First-principles data

We ran SCAN on copper(II) oxide in P4$_{2}$/mmc and found that its density of states within about 0.2 eV of the Fermi energy is 0.533 states/eV per atom and its avg. Fermi velocity v$_{F}$ is 3.096 10⁵ m/s.
When In2Ga4AlP7 in Imm2 (+2% uniaxial strain along [100]) is calculated with HISS, the theoretical direct gap E$_{g}$,dir is 2.129 eV.
When Ge$_{2}$Si$_{3}$ in R3m is calculated with PET-OMat-S (machine-learned potential), the mean κ$_{lat}$ (T = 300 K) is 65.33 W/(m K), the lattice thermal conductivity perpendicular to the c axis at 300 K is 72.95 W/(m K), the κ$_{L}$,c(300 K) is 50.08 W/(m K) and the directionally averaged lattice thermal conductivity at 300 K without isotope scattering is 76.63 W/(m K).
We ran DFT-r2SCAN on hR24-tungsten triboride and found that its density of states within about 0.2 eV of the Fermi energy is 0.098 states/eV per atom, its VRH shear modulus G is 251.9 GPa, its polycrystalline Young's modulus (Hill) is 590.5 GPa, its stiffness matrix element C11 is 665.5 GPa, its stiffness matrix element C12 is 102.9 GPa and its stiffness matrix element C13 is 175.2 GPa.
When AgLaNiZn in R3m is calculated with DFT-HSE06, the bulk elastic modulus is 72 GPa.
We ran DFT (LDA) on As$_{2}$GeHg$_{2}$P$_{2}$Sn in C2 and found that its highest zone-center phonon frequency of the computed cell is 336.7 cm-1 and its E$_{mix}$ (ref. Hg$_{2}$SnGeP$_{4}$ and Hg$_{2}$SnGeAs$_{4}$, both I-4) is 4.830 meV/atom.
When HfZrSi2O8 in I-4m2 is calculated with r2SCAN+D3(BJ)-ATM, the average ε$_{∞}$ is 3.790, the isotropically averaged refractive index n(λ → ∞) is 1.947 and the birefringence (n$_{e}$ − n$_{o}$) is 0.051.
We ran DFT-r2SCAN on vanadium disulfide in P4$_{2}$/mnm and found that its density of states within about 0.4 eV of the Fermi energy is 0.794 states/eV per atom.
We ran AM05 on SrNi2B2N in I4/mmm and found that its density of states within about 0.2 eV of the Fermi energy is 0.490 states/eV per atom.
When α-titanium in P6$_{3}$/mmc is calculated with DFT-r2SCAN, the density of states within about 0.2 eV of the Fermi energy is 0.934 states/eV per atom, the avg. Fermi velocity v$_{F}$ is 3.111 10⁵ m/s, the directionally averaged bare plasma frequency is 3.904 eV, the bare in-plane plasma frequency ω$_{p}$,ab is 3.840 eV, the free-carrier plasma energy in the c direction is 4.029 eV and the (ρλ)_avg over directions is 12.09 10⁻¹⁶ Ω m². In the lab, it shows a plasma energy of 2.52 eV (Drude fit by eye to infrared optical constants).
When LaMoN$_{3}$ in Pmc2$_{1}$ is calculated with SevenNet-l3i5 (machine-learned potential), the bulk elastic modulus is 86 GPa.
We ran DFT-HSE06 on Cu$_{2}$NiSn$_{4}$ in C2/m ([001] axis strained uniaxially by -1%) and found that its cell volume per atom is 19.0 Å^3/atom.
When NZr$_{2}$ in Pnnm is calculated with rev-vdW-DF2, the formation enthalpy is -1.43 eV atom⁻¹.
We ran PBEsol+DMFT on Cr$_{2}$V in I4/mmm and found that its long-time d-shell moment in the paramagnet (maximum over sites) is 0.091 μ_B, its largest instantaneous d-shell moment m$_{inst}$ is 1.931 μ_B and its effective mass enhancement is 1.204.
When tetragonal KRb3Sr4Bi4 in I4mm, no. 107 is calculated with PBEsol+D3(BJ) (remark: doubtful: it includes the strain energy of another functional's geometry), the E$_{mix}$ (ref. RbSrBi and KSrBi, both P4/nmm) is 0.650 meV/atom.
When HfSSe in P3m1 (under 6 GPa) is calculated with PBEsol0, the theoretical energy gap is 1.36 eV.
When GaIrV in I4mm is calculated with DFT-HSE06, the cell volume per atom is 13.7 Å^3/atom.
We ran MACE-MPA-0 (machine-learned potential) on Mo$_{3}$Nb$_{3}$PtTa in Pmmm and found that its cell volume per atom is 16.9 Å^3/atom.
We ran DFT-HSE06 on Ni$_{3}$PtSr$_{2}$ in R-3m and found that its wavenumber of the lowest-lying optical phonon at the Brillouin zone centre (negative if imaginary) is 79.73 cm-1.
We ran HSE06+D3(BJ) on PtSnTe$_{6}$Zr in Cm and found that its cell volume per atom is 27.0 Å^3/atom.
When Zr6RuIn2 in P-62m is calculated with DFT-r2SCAN, the formation enthalpy is -0.37 eV atom⁻¹.
We ran DFT-PBEsol on antiperovskite tetramanganese nitride in Pm-3m (under 3 GPa) (remark: without LO-TO splitting) and found that its highest optical phonon frequency at Γ is 667 cm-1.
We ran DFT-r2SCAN on CaO$_{2}$Zn in P3$_{1}$21 and found that its cell volume per atom is 13.7 Å^3/atom.
When Y3CuO6 in P-1 is calculated with DFT-r2SCAN (remark: doubtful), the reciprocal of the direction-averaged inverse hole effective mass is 1.409 m₀.